K6NbP4 (P63mc) was studied in hybrid DFT (HSE06), where its maximum absolute site-projected moment within P spheres equals 0.18 μB and its maximum absolute site-projected moment within Nb spheres equals 0.11 μB.

Within r²SCAN+rVV10, Au(AsF<sub>6</sub>)F (P2<sub>1</sub>/c) is found to have an electron effective mass for density of states calculations of 8.9 m₀, an effective density of states at the conduction band edge at 300 K of 6.6e+20 per cm³, a gap to the next-higher conduction band in the same spin channel of 0.00 eV, a hole effective mass m<sub>p</sub>* of 5.3 m₀, a valence band DOS mass of 10 m₀ and a valence band effective density of states N<sub>v</sub> at 300 K of 8.4e+20 per cm³.

Hf2Rh2Sn (P4/mbm) was studied in DFT (r2SCAN), where its resistivity × MFP, worst axis equals 36.7 ×10⁻¹⁶ Ω m².

The 121Sb Mössbauer spectrum of Ca4Sb6O19 (I23) was studied in DFT (r2SCAN), where its chemical isomer shift of antimony with respect to InSb equals 8.31 mm/s, its e²qQ for Sb equals 1.12 mm/s, its electric field gradient V<sub>zz</sub> at Sb equals -2.56 ×10²¹ V/m² and its electric field gradient asymmetry η at the antimony nucleus equals 0.23.

Ag<sub>2</sub>FeGeSe<sub>4</sub> (Pmn2<sub>1</sub>) was studied in r²SCAN shifted to the HSE06 gap, where its real part of the refractive index for E ∥ a at 589 nm equals 3.31, its refractive index at 589 nm for light polarized along b equals 3.34 and its refractive index n<sub>c</sub> at 589 nm equals 3.05.

CsHgRuBr<sub>6</sub> (C2) was studied in r²SCAN+rVV10, where its Ru spin moment magnitude (with SOC) equals 0.74 μB and its net spin moment μ<sub>S</sub> from a spin-orbit calculation equals 0.99 μB per formula unit.

Within r²SCAN+U, MnGeF<sub>4</sub> (C2/c) is found to have a valence-band hole effective mass at an angle of 10° to c of 1.9 m₀ and a hole effective mass m<sub>h</sub>* at 10° from the (100) normal of 25 m₀.

La<sub>3</sub>MgNi<sub>3</sub> (Cmcm) was studied in DFT (r2SCAN), where its La 5d contribution to N(E<sub>F</sub>) in states per eV per La atom equals 0.99, its La 4f contribution to N(E<sub>F</sub>) in states per eV per La atom equals 0.095 and its Ni 3d contribution to N(E<sub>F</sub>) in states per eV per Ni atom equals 0.48.

Within r²SCAN+rVV10, rock-salt EuSe (Fm-3m) is found to have an average net Bader charge per Eu atom of 1.44 e and an average net Bader charge per Se atom of -1.44 e.

K<sub>2</sub>CuBr<sub>2</sub>Cl (Cmcm) was studied in r²SCAN+rVV10, where its effective mass of holes in the c direction equals 3.8 m₀, its hole effective mass along [010] equals 5.1 m₀ and its hole effective mass along a equals 25 m₀.

Cs<sub>2</sub>TlSbF<sub>6</sub> (R3) was studied in DFT (r2SCAN), where its electric field gradient V<sub>zz</sub> at Tl equals -10.5 ×10²¹ V/m², its electric field gradient asymmetry η at the thallium nucleus equals 0.00, its electric field gradient V<sub>zz</sub> at Sb equals -26.8 ×10²¹ V/m², its electric field gradient asymmetry η at the antimony nucleus equals 0.00, its size of the Sb NMR quadrupolar coupling C<sub>Q</sub> equals 352 MHz and its highest Sb NQR frequency equals 105 MHz.

K<sub>2</sub>AuAsS<sub>4</sub> (P2<sub>1</sub>/m) was studied in r²SCAN+rVV10, where its average atomic basin volume of potassium from Bader analysis equals 21.3 Å³, its average atomic basin volume of gold from Bader analysis equals 28.9 Å³, its average atomic basin volume of arsenic from Bader analysis equals 14.1 Å³ and its average atomic basin volume of sulfur from Bader analysis equals 30.9 Å³.

Li<sub>2</sub>LaPuO<sub>2</sub>Se<sub>2</sub> (P4mm) was studied in DFT (r2SCAN), where its Pu spin moment magnitude (with SOC) equals 4.20 μB and its net spin moment μ<sub>S</sub> from a spin-orbit calculation equals 4.83 μB per formula unit.

Within DFT (r2SCAN), ScVPt<sub>6</sub> (P4/mmm) is found to have a K<sub>0</sub> of 236 GPa.

SrAg<sub>2</sub>GeSe<sub>4</sub> (Pmn2<sub>1</sub>) was studied in r²SCAN+rVV10, where its Se 4p-band center vs. VBM (occupied states) equals -2.86 eV.

Within DFT (r2SCAN), ScCrRh<sub>4</sub>Al<sub>2</sub> (P4/mmm) is found to have an intraband plasma frequency of 1.51 eV, a root-mean-square Fermi velocity of 1.61 ×10⁵ m/s, a resistivity–mean free path product (ρλ) of 42.8 ×10⁻¹⁶ Ω m², a minimum plasma energy ħω_p of 1.29 eV, a ħω_p (max) of 1.62 eV and a figure of merit ρλ along the optimal transport axis of 40.4 ×10⁻¹⁶ Ω m².

SrIn<sub>2</sub>Cl<sub>8</sub> (P2/c) was studied in r²SCAN+rVV10, where its energy above hull (E<sub>hull</sub>) equals 76 meV/atom, its cohesive energy equals 3.40 eV/atom and its ρ<sub>calc</sub> equals 3.10 g cm⁻³.

Within r²SCAN+rVV10, C20H12B2Br2 (P21/c) is found to have an energy spacing of the two uppermost valence bands of 0.00 eV.

Ca2Ir5Ga4 (Fmmm) was studied in DFT (r2SCAN), where its Re(ε) at 633 nm equals -6.5 and its optical dielectric constant (imaginary part, 633 nm) equals 13.

Within r²SCAN+U, CoInGaO<sub>4</sub> (Imma) is found to have a conduction-band effective mass along c of 0.26 m₀, a m<sub>e</sub>*[100] of 0.26 m₀ and a conduction-band effective mass along b of 0.28 m₀.

monoclinic potassium hexabromotellurate (P2<sub>1</sub>/c) was studied in r²SCAN+rVV10, where its occupation n_3p per K atom equals 6.0, its K 3p-band center vs. VBM (occupied states) equals -12.38 eV, its occupation n_5s per Te atom equals 2.0, its Te 5s-band center vs. VBM (occupied states) equals -10.83 eV, its occupation n_5p per Te atom equals 2.9 and its occupation n_4p per Br atom equals 5.4.

Within DFT (r2SCAN), 15R-ZnS (R3m) is found to have a band gap pressure coefficient of 59.0 meV/GPa, a calculated V(dE_g/dV) of -4.62 eV, a calculated volume deformation potential of the minimum direct band gap of -4.62 eV and a bulk modulus of 78.4 GPa. Experiment gives ZnS (cubic, F-43m) a bulk modulus of 77.1 GPa. Experiment gives ZnS (phase not stated) a pressure slope of the gap of 64 meV/GPa.

YPd<sub>5</sub>Sb (P4/mmm) was studied in hybrid DFT (HSE06), where its calculated fundamental gap including spin–orbit effects equals 0.00 eV.

MgCu4ZnIn2 (P4/mmm) was studied in DFT (r2SCAN), where its imaginary dielectric function ε<sub>2</sub> (interband only) at 3 eV equals 14 and its imaginary dielectric function ε<sub>2</sub> (interband only) at 5 eV equals 5.0.

CaLa<sub>3</sub>Pt<sub>2</sub> (Pmc2<sub>1</sub>) was studied in DFT (r2SCAN), where its unscreened plasma energy of the conduction electrons equals 2.30 eV, its minimum Drude plasma frequency over polarization directions equals 1.49 eV, its lowest plasmon energy equals 10.93 eV, its plasmonic quality factor −ε<sub>1</sub>/ε<sub>2</sub> at 633 nm equals 0.47, its solar absorptivity of the opaque material equals 44 % and its daylight transmission at 10 nm thickness equals 37 %.

Ba<sub>2</sub>Ti<sub>13</sub>O<sub>22</sub> (P2<sub>1</sub>) was studied in r²SCAN+U, where its K<sub>0</sub> equals 155 GPa.

Within DFT (r2SCAN), CaPdCuGa (R3m) is found to have a CIE L* of 82, a CIELAB a* of 5, a CIE b* of 16 and a metric chroma C*<sub>ab</sub> of 16.

Hf<sub>2</sub>NbMn<sub>9</sub> (R-3m) was studied in DFT (r2SCAN), where its magnetic moment per atom equals 0.00 Bohr magnetons per atom.

Within r²SCAN shifted to the HSE06 gap, ordered Mg<sub>0.5</sub>Cd<sub>0.5</sub>Ga<sub>2</sub>S<sub>4</sub> (P-4) is found to have a photon energy at which the direct absorption coefficient reaches 1 μm⁻¹ of 3.60 eV, a calculated absorption onset energy minus bandgap of 0.05 eV, a photon energy at which the direct absorption coefficient reaches 10 μm⁻¹ of 4.35 eV, a coefficient of direct absorption for 589 nm light of 0.00 per μm and an ideal solar cell efficiency η (thickness L = 0.5 μm, direct absorption) of 0.9 %.

rhombohedral FeF3 (R-3c) was studied in r²SCAN+U, where its shear modulus equals 37.4 GPa, its Young modulus equals 74.6 GPa, its Poisson ratio equals 0.00, its ρ<sub>calc</sub> equals 3.66 g cm⁻³, its bulk modulus equals 19.0 GPa and its elastic anisotropy (universal index) equals 3.4. Experiment gives it a density of 3.52 g/cm³ (293 K) and a bulk modulus of 12 GPa (powder, high-pressure energy-dispersive X-ray diffraction).

Within hybrid DFT (HSE06), ZnNbF6 (P312) is found to have a maximum absolute site-projected moment within Nb spheres of 0.49 μB.

ordered GaSb<sub>0.75</sub>As<sub>0.25</sub> (I-42m) was studied in r²SCAN+rVV10, where its energy spacing of the two uppermost valence bands equals 0.00 eV.